trigonal La4Ir2I3 (P-3m1, No. 164) by r²SCAN+rVV10 → density 7.36 g/cm³, energy above competing phases 39 meV/atom, cohesive energy 5.33 eV/atom, states at Fermi level 0.59 per eV per atom
GaAl2N3 (Cmc21) by r²SCAN → electronic permittivity by r2SCAN 4.56
rhombohedral sodium niobium oxide (R3c, No. 161) by r²SCAN → density 4.55 g/cm³, energy above competing phases -51 meV/atom, cohesive energy 5.94 eV/atom [observed: NaNbO3 (perovskite type): density 4.556 g/cm³ (X-ray cell volume)]
rhombohedral La6MoO12 (R-3, No. 148) by TASK → theoretical excess of the least direct gap over the band gap in TASK 0.02 eV
In2AsP (P-4m2) by r²SCAN → net magnetic moment 0.00 μB per atom
Sr2GaSi (Amm2), (001) surface by the study of adsorption in the RPA (on RPBE's orbitals and structures) → energy of CO on one atom less that at its best other site, in the RPA 0.47 eV
BiNbO4 (P-1), interstitial Bi by the study of a defect (r²SCAN, against HSE06's band edges) → defect's formation energy in mid-gap, under the growth that favours it 2.51 eV, interstitial's formation energy in mid-gap, from its element 2.51 eV
rhombohedral Ge4As2Te7 (R-3m, No. 166) by r²SCAN+rVV10 → volume 27.1 Å³ per atom
2H-silver cobalt oxide (P6_3/mmc, No. 194), (20-21) surface plane, spin polarisation off by r²SCAN+U+rVV10 (remark: may be polar) → surface energy 1.81 J/m²
orthorhombic LaNi4Pt (Cmmm, No. 65) by r²SCAN → shear modulus 69 GPa, Young's modulus 180 GPa
σ-Ta11Pt4 by r²SCAN → volume 17.2 Å³ per atom
trigonal CaTa2O6 (calcium metatantalate) (P-31m, No. 162) by a hybrid's calculation of manganese's light (HSE06 ΔSCF on r²SCAN+U's structure, scaled to measurement) → energy of Mn²⁺'s emission 2.457 eV